DFT results

With PBEsol, we obtain for the point defect Hg_{In} in Cu2InAlO4 (#166) (1 in every 4 substituted) an a-axis lattice constant of 3.070 angstrom, a unit-cell edge length c of 34.84 angstrom, a mean dopant-site bond length (CN = 6) of 2.264 angstrom and a change in average atomic volume of 0.770 %.
With PBE+D3(BJ), we obtain for the point defect Hg_{In} in InGaSSe (#160) (1 in every 7 substituted) a calculated max. energy gap near EF of 0.453 eV and a calculated energy of the lowest unoccupied state relative to the highest occupied state of 0.000 eV.
Calculations on IrTe2 (#12) with PBE yield a D(E) averaged from about 0.2 eV below to about 0.2 eV above EF of 0.218 states/eV per atom.
Calculations on Sn3N4 (#159) with PBE (remark: doubtful: it includes the strain energy of another functional's geometry) yield a ΔHf of 0.36 eV/atom.
With PBE0@PBE, we obtain for zircon-type HfSiO4(1 1 0) surface (slab thickness = 4.6 Å) a calculated Eg^dir of 6.561 eV.
Calculations on Te substituting for I (site 1 of 2) in beta-BiI (C2/m) (1 in 12) with LDA yield a calculated max. energy gap near EF of 0.307 eV and a calculated energy of the lowest unoccupied state relative to the highest occupied state of 0.000 eV. Experimentally, BiI (C2/m) has a band gap of 0.12 eV (at 316 K, by angle-resolved photoemission, on a single crystal).
Calculations on Bi2O2Se(1 0 1) surface (#139) (slab thickness = 11.2 Å) with LDA yield an electron affinity of 3.67 eV.
With PBE, we obtain for ordered Si0.5Ge0.375Sn0.125 (#1) a calculated energy of the lowest unoccupied state relative to the highest occupied state of 0.140 eV.
With r2SCAN, we obtain for Ti2O3(0001) surface (#167) (slab thickness = 6.9 Å) a surface energy γ of 1.84 J m⁻².
With LDA, we obtain for GeBiSbSe4 (R3m) a C33 of 62.82 GPa, a C44 of 40.90 GPa and a Voigt-Reuss-Hill Poisson ratio ν_VRH of 0.233.
Calculations on a freestanding sheet of 4H-GaSe (number of layers: 2) with GLLB-SC yield a conduction-band effective mass of 0.16 m_e.
With RPBE, we obtain for β1-Ni3Si(1 1 1) surface (slab thickness = 8.0 Å) an E_vac − EF of 4.68 eV.